First-principles data

Task: estimate the DFT-r2SCAN result for MgScAlO4 [Imma].
Answer: mean bond length at the Sc site for 6-fold coordination 2.085 Å

Task: estimate the DFT-PBEsol result for Mn2CoGe [F-43m] (-1.5% uniaxial strain along [001]).
Answer: calculated E_g 0.00 eV

Task: estimate the HSE06+D3(BJ) result for PO2 [C2].
Answer: calculated smallest direct gap 4.941 eV

Task: estimate the DFT-r2SCAN result for InAl3N2As2 [P3m1] ((11-20) plane strained biaxially by +1%).
Answer: average volume per atom 17.7 A^3/atom

Q: What does MACE-MPA-0 (machine-learned potential) give for the strontium palladium gold silicide SrPdAuSi2 [I-4m2] (under uniaxial strain of +1.2% in the [110] direction)?
A: The strain energy is 0.555 meV atom⁻¹ and the axial stress under uniaxial loading (tensile positive) is 0.755 GPa.

Measurements on ZrS2 (1T trigonal, P-3m1) at ambient pressure find a highest zone-centre phonon of 334 cm⁻¹ (300 K, micro-Raman spectroscopy).
Task: estimate the HSE06+D3(BJ) result for the zirconium sulfide ZrS2 [R-3m] (at 1.5 GPa) (remark: without LO-TO splitting).
Answer: top zone-centre optical mode 348 cm^-1

Q: What does DFT-r2SCAN give for the strontium palladium silver nitride Sr2PdAgN [P4/mmm]?
A: The density is 5.959 g/cm3, the average nearest-neighbour interatomic distance is 2.523 Å, the a is 5.316 Å, the c lattice constant is 3.979 Å and the average distance from the Pd site to its 2 nearest neighbors is 1.990 Å.

Task: estimate the DFT-PBEsol result for intermetallic Mg2WCu3 [P4/mmm].
Answer: softest optical mode frequency at q = 0 (negative if unstable) 89.79 cm^-1

Q: What does OFR2 give for W2Pt3 [I4/mmm]?
A: The formation energy from the elements is -0.24 eV per atom.

Task: estimate the r2SCAN+rVV10 result for the copper nickel hydride CuNiH3 [Pm-3m].
Answer: average volume per atom 6.4 A^3/atom

Task: estimate the DFT-r2SCAN result for the sodium platinum selenide NaPt2Se3 [R-3m].
Answer: calculated E_g 0.88 eV

Q: What does DFT-r2SCAN give for Be2Cd3SeS4 [Cm]?
A: The directionally averaged hole effective mass (harmonic mean) is 0.435 m_e.